Simulation summary

| Crystal | Space group | Case | expt. | Functional | Remark | Result |
|---|---|---|---|---|---|---|
| tetragonal Lu2PdAg | P4/mmm, tetragonal | - | - | rev-vdW-DF2 | - | energy of formation -0.63 eV per atom |
| Pd8Te | I4/mmm | +2% uniaxial strain along [001], other dimensions held | - | r²SCAN | - | mean distance to the nearest neighbour 2.758 Å; shortest distance from Pd to its first shell of neighbours 2.756 Å; longest distance from Pd to its first shell of neighbours 2.865 Å |
| cubic NiPt3Al8 | Pm-3m, cubic | - | - | r²SCAN+rVV10 | - | volume 16.5 Å³ per atom |
| tetragonal MnIr2Al3 | P4/mmm, tetragonal | - | - | PET-OMat-S (machine-learned potential) | - | bulk modulus 166 GPa |
| GaBiS | C2/m | - | - | rVV10 | - | volume 27.9 Å³ per atom |
| orthorhombic MnLi5 | Cmmm, orthorhombic | lattice parameters set to MnPt5 values | - | PBEsol | - | calculated band gap 0.00 eV |
| tetragonal TaPd6In | P4/mmm, tetragonal | - | - | optB88-vdW | doubtful: it includes the strain energy of another functional's geometry | energy of formation -0.49 eV per atom |
| rhombohedral ZrCdNAs | R-3m, rhombohedral | lattice parameters set to ThCdNAs values | - | PBEsol | - | density of states within about 0.2 eV of the Fermi level 0.157 states/eV per atom |
| cubic TiAuGa | F-43m, cubic | - | - | MACE-MPA-0 (machine-learned potential) | without LO-TO splitting | top optical phonon 174 cm⁻¹ |
| hexagonal NbS | P-6m2, hexagonal | - | volume = 15.55 Å³/atom (diffraction) | MS-PBEl | - | volume 15.5 Å³ per atom |
| triclinic NaBaAgSnTe3S | P1, triclinic | - | - | PBEsol | - | energy of formation -0.75 eV per atom |
| RbIn4I5 | I4/m | - | - | r²SCAN | without LO-TO splitting | top optical phonon 105 cm⁻¹ |